Calculated properties

According to r²SCAN+SOC, CsKH2Br4 in I422 (on the lattice of CsKH2Cl4) has a theoretical E_gap of 5.12 eV.
At the r²SCAN+SOC level, HfTa2W3 in P-3m1 (on the lattice of TiTa2W3) shows a theoretical E_gap of 0.00 eV.
According to HSE06, BiLu3O3 in No. 12 has a theoretical E_gap of 0.52 eV.
At the B3LYP+SOC level, Nb2ScK3O8 in No. 164 (constrained to the K3LuNb2O8 lattice) shows a theoretical E_gap of 5.86 eV.
At the PBEsol level, TiNb3CN2 in No. 44 shows a theoretical E_gap of 0.00 eV.
According to PBEsol, alpha-NaFeO2-type SrHfN2 in R-3m (-2% biaxial strain in the (0001) plane) (remark: doubtful: the gap is so narrow that the bands may be crossed or inverted) has a theoretical E_gap of 0.10 eV.
According to HSE06, CsRb2BiF6 in R3 has a theoretical E_gap of 6.21 eV.
At the SCAN level, PtRuP in No. 216 shows a theoretical E_gap of 0.00 eV.
At the r²SCAN50 level, AgSbO3 in C2/m shows a theoretical E_gap of 4.92 eV. In the lab, AgSbO3 (R-3) shows an optical gap of 2.5 eV (at room temperature, by spectroscopic ellipsometry, on a pressed pellet).
At the HISS level, ordered Mg0.25Hg0.125Zn0.625Te in No. 156 shows a theoretical E_gap of 1.86 eV.
At the HSE06 level, Ga2PtRu in No. 225 shows a theoretical E_gap of 0.00 eV.
At the r²SCAN level, PtLiH in No. 123 shows a theoretical E_gap of 0.00 eV.
At the RS-DDH level, CsSbCl6 in R-3 (-2.4% biaxial strain in the (0001) plane) shows a theoretical E_gap of 4.73 eV.
According to DSH+SOC, PtRuTiHfSb2 in No. 9 (under uniaxial strain of +2.4% in the [010] direction) has a theoretical E_gap of 1.27 eV.
According to GW (G₀W₀@r²SCAN), Al2ScCNO in No. 166 has a theoretical E_gap of 1.42 eV.
According to B3PW91, wurtzite cadmium monosulfide in No. 186 ((11-20) plane strained biaxially by +0.5%) has a theoretical E_gap of 2.27 eV. When unstrained CdS (P63mc) is measured, the band gap is 2.42 eV.
According to optB88-vdW, ZrTi2Sr3O9 in No. 164 ((0001) plane strained biaxially by +2.4%) has a theoretical E_gap of 1.97 eV.
According to HSE06+D3(BJ), ScY3S6 in No. 8 has a theoretical E_gap of 2.48 eV.
At the HISS+SOC level, AuK3CsCl3 in No. 221 ((111) plane strained biaxially by +1.5%) shows a theoretical E_gap of 4.35 eV.
According to HSE06, InTi2B2 in No. 65 has a theoretical E_gap of 0.00 eV.
At the HSE06 level, CaLa2AlO in P4/mmm shows a theoretical E_gap of 0.00 eV.
At the DD-RSH-CAM level, ordered Mg0.25Cd0.25Zn0.5O in No. 121 shows a theoretical E_gap of 3.83 eV.
According to HSE06, AlBN2 in No. 115 has a theoretical E_gap of 3.97 eV.
According to DSH, cadmium(II) selenide in No. 160 (under uniaxial strain of -3% in the [1-100] direction, other dimensions fixed) has a theoretical E_gap of 1.72 eV. In experiments on unstrained CdSe (phase not stated), the band gap is 1.74 eV (bulk material).